L10 NiFe | PW91 | DOS near EF (about ±0.2 eV) 0.633 states/eV per atom | ⟨vF⟩ 4.525 10⁵ m/s | spin polarization near the Fermi level -43.40 % | largest single-site spin moment (m_max) 2.669 Bohr magnetons [observed: NiFe (alloy, Fm-3m): ordered moment = 2.6 μB (for Fe, neutron diffuse scattering)]
Cu1 Pt1 Ta2 [No. 123] | DFT-LDA | DOS near EF (about ±0.2 eV) 0.926 states/eV per atom
Ge1 Ru3 [No. 221], fixed Fe₃Ge cell | DFT-LDA | DOS near EF (about ±0.2 eV) 1.275 states/eV per atom | ⟨vF⟩ 3.338 10⁵ m/s
S1 Se2 Sn4 Te1 [No. 6], fixed Ge₄SSe₂Te cell | rev-vdW-DF2 (remark: doubtful) | DOS near EF (about ±0.2 eV) 0.067 states/eV per atom
MoAs₂ (molybdenum diarsenide) [No. 139] | PBE+D3(BJ) | DOS near EF (about ±0.2 eV) 0.681 states/eV per atom
Ga2 In2 Se1 Te3 [No. 25], 3 GPa | PBE+D3 | DOS near EF (about ±0.2 eV) 0.383 states/eV per atom
PdIr3GeSi3 [Pm] | DFT (PBE) | DOS near EF (about ±0.2 eV) 0.234 states/eV per atom
Mo1 Ru1 Se2 Te2 [No. 10], 1 GPa | DFT-LDA | DOS near EF (about ±0.2 eV) 0.456 states/eV per atom
Li5 Mg1 P1 [No. 123] | DFT (PBEsol) | DOS near EF (about ±0.2 eV) 0.320 states/eV per atom
TiNbC2 [P63mc] | PW91 | DOS near EF (about ±0.2 eV) 0.463 states/eV per atom
Ag3 Pd3 Sn2 [No. 25], +2% (001) biaxial strain | DFT (PBE) | DOS near EF (about ±0.2 eV) 0.384 states/eV per atom | mean in-plane stress (negative in compression) 2.170 GPa
Bi1 Cu1 Te2 [No. 160] | SCAN | DOS near EF (about ±0.2 eV) 0.265 states/eV per atom
Ge1 Mn1 Pt1 [No. 131] | DFT (r2SCAN) | DOS near EF (about ±0.2 eV) 0.351 states/eV per atom | spin polarization near the Fermi level 3.70 % | largest single-site spin moment (m_max) 4.149 Bohr magnetons
TaWCSi [R3m] | DFT (PBE) | DOS near EF (about ±0.2 eV) 0.721 states/eV per atom
Ru2IrNi2Al5 [P4mm], +2.25% biaxial strain in the (001) plane, other dimensions held | DFT (PBE) | DOS near EF (about ±0.2 eV) 0.459 states/eV per atom
Co4 Nb1 Ti1 [No. 216], +3% (110) biaxial strain | DFT (PBE) | DOS near EF (about ±0.2 eV) 1.610 states/eV per atom
Al1 W3 [No. 223] | DFT (r2SCAN) | DOS near EF (about ±0.2 eV) 0.389 states/eV per atom
Br6 Cs2 Hg1 P1 [No. 123] | rev-vdW-DF2 | DOS near EF (about ±0.2 eV) 0.130 states/eV per atom
Mg1 S3 [No. 25] | DFT (r2SCAN) (remark: doubtful) | DOS near EF (about ±0.2 eV) 0.122 states/eV per atom
BaSrRu2O6 [Amm2], -2.4% biaxial strain in the (001) plane | revTPSS | DOS near EF (about ±0.2 eV) 0.612 states/eV per atom
Co2 Ir1 Ru1 [No. 12] | DFT (r2SCAN) | DOS near EF (about ±0.2 eV) 1.115 states/eV per atom | ⟨vF⟩ 3.773 10⁵ m/s | spin polarization near the Fermi level -23.33 % | largest single-site spin moment (m_max) 2.039 Bohr magnetons
rocksalt zirconium(III) nitride | DFT (PBE) | DOS near EF (about ±0.2 eV) 0.335 states/eV per atom | ⟨vF⟩ 10.20 10⁵ m/s | Hill-averaged shear modulus GH 151.5 GPa | E_VRH 378.1 GPa | elastic stiffness c11 533.6 GPa | elastic stiffness c12 107.8 GPa [observed: shear modulus = 153 GPa (rock salt, average shear modulus), Young's modulus = 510 GPa (fcc), C11 = 471 GPa (rock salt), C12 = 88 GPa (295 K, neutron scattering)]
O2 Pb1 Sn1 Te1 [No. 107] | DFT (r2SCAN) | DOS near EF (about ±0.2 eV) 0.280 states/eV per atom
GeNb3C3Sn [Pmm2], on the lattice of GePb3C3Sn | DFT (r2SCAN) | DOS near EF (about ±0.2 eV) 0.459 states/eV per atom
MoPt2-type VPt₂, +2.4% biaxial strain parallel to (100), zero out-of-plane strain | DFT (PBE) | DOS near EF (about ±0.2 eV) 0.745 states/eV per atom | ⟨vF⟩ 4.425 10⁵ m/s | energy difference ΔE with respect to the unstrained lattice 28.78 meV per atom | mean in-plane stress (negative in compression) 12.21 GPa
Ru3NiCuAl3 [Amm2], +1% biaxial strain in the (001) plane, other dimensions held | DFT (PBE) | DOS near EF (about ±0.2 eV) 0.955 states/eV per atom | energy difference ΔE with respect to the unstrained lattice 3.508 meV per atom | mean in-plane stress (negative in compression) 4.237 GPa
B1 Fe1 Mo1 [No. 189] | DFT (PBEsol) | DOS near EF (about ±0.2 eV) 0.542 states/eV per atom | spin polarization near the Fermi level 4.87 % | largest single-site spin moment (m_max) 1.123 Bohr magnetons
Li3Ga [Fm-3m], -0.5% uniaxial strain along [111] | DFT (PBE) | DOS near EF (about ±0.2 eV) 0.400 states/eV per atom | ⟨vF⟩ 8.079 10⁵ m/s | energy difference ΔE with respect to the unstrained lattice 0.069 meV per atom | uniaxial stress (+ tensile, − compressive) -0.312 GPa
InBiS2 [P-6m2], at 6 GPa | r²SCAN+SOC | DOS near EF (about ±0.2 eV) 0.247 states/eV per atom | ⟨vF⟩ 4.504 10⁵ m/s
Ga2Al3N4As [R3m] | DFT (PBE) (remark: doubtful) | DOS near EF (about ±0.2 eV) 0.121 states/eV per atom
Bi1 P1 Ru4 [No. 99] | LAK | DOS near EF (about ±0.2 eV) 0.879 states/eV per atom
Hf2Mo2CN3 [R-3m] | SCAN | DOS near EF (about ±0.2 eV) 0.435 states/eV per atom